Simulation summary

r²SCAN+D3(BJ) gives ordered W₀.₇₅Mo₀.₂₅S₂ (#187) a length of lattice vector a of 3.168 angstrom, a lattice constant c of 24.79 angstrom, a theoretical density of 6.969 g/cm³ and an average nearest-neighbour interatomic distance of 2.403 angstrom.

DFT (PBE) gives beta′-RuTa a length of lattice vector a of 3.059 angstrom, a lattice constant c of 3.418 angstrom, a theoretical density of 14.64 g/cm³, an average nearest-neighbour interatomic distance of 2.757 angstrom, a minimum distance from Ta to its nearest neighbors of 2.757 angstrom and a maximum first-shell bond length around tantalum of 3.418 angstrom. When it is measured, a = 3.155, c = 3.206 Å (diffraction) and the density is 14.83 g/cm³ (L1_0).